Compound & Symmetry & Case & Functional & Remark & Result & observed \\
\hline
PtNi3Si4 & P4mm & - & SCAN & - & density of states within about 0.4 eV of the Fermi level 0.269 states/eV per atom & - \\
ordered W$_{0.5}$Mo$_{0.5}$Si$_{2}$ & P4/mmm, #123 & neutral missing silicon atom (next to 1 Mo, 5 Si and 4 W), 24-atom cell, from the pure elements & PBEsol & - & formation energy 3.08 eV & - \\
CsCuO$_{2}$ & Cmcm, #63 & substitutional zinc impurity at the copper site, 12.5% Zn & PBEsol+U & - & net spin moment of the cell 1 μB; largest spin moment on one atom 0.224 μB & - \\
In2AuSb3 & Cm & Ge substituting for In, 1 in 10 & PBEsol & - & lattice constant a 7.647 Å; lattice constant b 13.78 Å; lattice constant c 4.531 Å; mean distance from the doped site to its 4 nearest neighbours 2.674 Å; change in volume per atom -1.003 % & - \\
TaMoS$_{2}$Te$_{2}$ & P$\bar{6}$m2, #187 & neutral oxygen in an interstitial position, 24-atom cell & PBE+D3(BJ) & - & largest shift of a host atom 0.711 Å & - \\
rhombohedral BiAlO$_{3}$ & - & neutral missing oxygen atom, 40-atom cell & HSE06@PBE & - & calculated widest gap near the Fermi level 1.759 eV; calculated gap between filled and empty levels 1.562 eV & - \\
ordered NiP$_{0.5}$As$_{0.5}$(11$\bar{2}$0) & P$\bar{6}$m2, #187 & 7.0 Å film & rVV10 & - & work function 5.19 eV & - \\
Ti3W & Fm-3m & - & vdW-DF-cx & doubtful: it includes the strain energy of another functional's geometry & formation energy 0.04 eV/atom & - \\
ordered SnS$_{0.5}$Se$_{1.5}$ & P$\bar{3}$m1, #164 & substitutional niobium impurity at the tin site (next to 6 Se), 25% Nb & LDA & doubtful & net spin moment of the cell 0.094 μB; largest spin moment on one atom 0.058 μB & - \\
IrCuAl$_{2}$(110) & P4/mmm, #123 & 8.4 Å film & PBEsol & - & mean distance to the nearest neighbour 2.528 Å; distance between the film's outermost nuclei 6.595 Å; shortest distance between two atoms 2.485 Å & - \\
LiBaBi(10$\bar{1}$0) & P$\bar{6}$2m, #189 & 14.5 Å film & revTPSS & - & ionization potential 2.56 eV & - \\
BeGePAs & R3m, #160 & neutral missing beryllium atom, 28-atom cell, from the pure elements & MACE-MPA-0 (machine-learned potential) & - & formation energy 1.88 eV & - \\
zircon-type lutetium(III) phosphate & I4$_{1}$/amd, #141 & - & PBEsol & - & lattice constant a 6.795 Å; lattice constant c 5.952 Å; density 6.524 g/cm³; mean distance to the nearest neighbour 1.665 Å; shortest distance between two atoms 1.548 Å & a = 6.783, c = 5.947 Å (diffraction), density = 6.53 g/cm³ \\
CoAu & P4/mmm, #123 & - & PET-OMat-S (machine-learned potential) & - & bulk modulus 152 GPa & - \\
VAsBr & P3m1 & sheet, 3 layers & LDA & doubtful & work function 4.11 eV & - \\
CdZn5O6 & P3m1 & Fe substituting for Zn (site 1 of 5), 1 in 15 & PBE & doubtful: the moment doesn't fit the electron count, so bands are partly filled on this k-mesh & net spin moment of the cell 4.6 μB; largest spin moment on one atom 3.402 μB & - \\
Mn$_{2}$CoO$_{3}$(001) & Immm, #71 & 4.5 Å film & PBE & - & magnetic moment 2.09 μB/atom & - \\
GaBAs$_{2}$(11$\bar{2}$0) & R3m, #160 & 5.5 Å film & PBEsol & - & surface energy 0.70 J/m2 & - \\
BiInAsSb(11$\bar{2}$0) & R3m, #160 & 4.1 Å film & r²SCAN & - & surface energy 0.16 J/m2 & - \\
boron nitride (BN) & P$\bar{6}$m2, #187 & atomically thin sheet, 2 layers & non-SCC DFTB+LJ (tight binding) & - & calculated band gap 3.95 eV & BN (P-6m2): optical gap = 5.83 eV (film, 1 layer, UV-vis absorption) \\
Rh & - & (111) film, about 11 Å thick & PBEsol & - & density of states within about 0.2 eV of the Fermi level 1.518 states/eV per atom & - \\
K$_{4}$ZnCSe(11$\bar{2}$0) & R3m, #160 & 13.8 Å film & r²SCAN+SOC & doubtful & density of states within about 0.2 eV of the Fermi level 0.144 states/eV per atom & - \\
CdGa4As4Se & R3m & (11-20) surface, 8.2 Å film & PBE+D3(BJ) & - & calculated band gap 1.15 eV & - \\
HfPtS2Se2 & Pm & - & PBE+D3(BJ) & - & volume 20.9 Å³/atom & - \\